crystal, space group, functional, result, measured
InPt9Sb2, "P4/mmm, tetragonal", DFT (r2SCAN), "abs. cross section per particle volume (small sphere in water, 400–700 nm) 8.3 μm²/μm³; abs. cross section per particle volume (small sphere in water, 700–1350 nm) 2.3 μm²/μm³", -
RhNb2Hf2, "I4/mmm, tetragonal", DFT (r2SCAN), 5d-projected electron count per Hf site in the occupied bands 2.9; occupied Hf 5d band centre relative to EF -2.11 eV; 4d-projected electron count per Nb site in the occupied bands 4.3; occupied Nb 4d band centre relative to EF -1.57 eV; 4d-projected electron count per Rh site in the occupied bands 8.3; occupied Rh 4d band centre relative to EF -3.05 eV, -
RuCoFe2Sb8, "P2/m, monoclinic", DFT (r2SCAN), dNN(Fe–Sb) 2.55 Å; dNN(Co–Sb) 2.59 Å; dNN(Ru–Sb) 2.64 Å, -
AgUO2(AsO4), P-1, DFT (r2SCAN), dNN(As–O) 1.68 Å; dNN(U–O) 1.80 Å; dNN(Ag–O) 2.32 Å, -
AlRuNiSc, "Pmmm, orthorhombic", DFT (r2SCAN), mean Sc Bader volume 9.4 Å^3; mean Ni Bader volume 16.9 Å^3; mean Ru Bader volume 22.4 Å^3; mean Al Bader volume 7.9 Å^3, -
Pt8Sc, "I4/mmm, tetragonal", DFT (r2SCAN), "free-carrier plasma frequency 5.96 eV; rms band velocity at the Fermi level 4.43 ×10⁵ m/s; ρ0λ product 7.19 ×10⁻¹⁶ Ω m²; minimum plasma frequency 5.84 eV; ωp,max 6.21 eV; electrical resistivity times electron mean free path (ρ·λ) for transport along the best axis 6.66 ×10⁻¹⁶ Ω m²", -
CaMg9Ga3, C2/m, DFT (r2SCAN), DOS at the Fermi level 0.42 per eV per atom, -
RuNi2Zr3, "P4/mmm, tetragonal", DFT (r2SCAN), wavelength of the dip in R(λ) 440 nm; dip reflectance 44 %, -
CoMoP2, "Pnma, orthorhombic", DFT (r2SCAN), "abs. cross section per particle volume (small sphere in water, 400–700 nm) 10 μm²/μm³; abs. cross section per particle volume (small sphere in water, 700–1350 nm) 4.5 μm²/μm³", -
Cs4BeBi2, R-3m, r2SCAN+rVV10, mean atoms-in-molecules (AIM) charge on Cs 0.69 e; mean atoms-in-molecules (AIM) charge on Be 1.26 e; mean atoms-in-molecules (AIM) charge on Bi -2.00 e, -
NpPa2Na3Te6, "C2/m, monoclinic", r2SCAN+rVV10, mean atomic volume 32 Å^3/atom, -
ordered Mg0.8Zn0.2Au, "P4/mmm, tetragonal", DFT (r2SCAN), mean atomic volume 17 Å^3/atom, -
CuIrMg3, "Cmcm, orthorhombic", DFT (r2SCAN), mean atoms-in-molecules (AIM) charge on Mg 1.49 e; mean atoms-in-molecules (AIM) charge on Ir -3.30 e; mean atoms-in-molecules (AIM) charge on Cu -1.17 e, -
LiAsSe2, "Cc, monoclinic", DFT (r2SCAN), mean atomic volume 23 Å^3/atom, "volume 21.74 Å³/atom (100 K, diffraction)"
KRb12O7, "R-3, rhombohedral", r2SCAN+rVV10, mean atomic volume 30 Å^3/atom, -
Cu5Mg7Y, "Imm2, orthorhombic", DFT (r2SCAN), nearest-neighbour Cu–Cu distance 2.57 Å; dNN(Mg–Cu) 2.63 Å; nearest-neighbour Mg–Mg distance 2.81 Å; dNN(Y–Mg) 3.03 Å, -